Simulation summary

[PBEsol] MgS in #186, +2% biaxial strain in the (0001) plane, other dimensions held (remark: without LO-TO splitting): highest optical phonon frequency at Γ = 398 cm^-1 [experimental value: unstrained MgS (Fm-3m): highest zone-centre phonon 240 cm⁻¹ (infrared spectroscopy)]
[MACE-MPA-0 (machine-learned potential)] Al2Ti8C3N3 in #164 (remark: without LO-TO splitting): highest optical phonon frequency at Γ = 662 cm^-1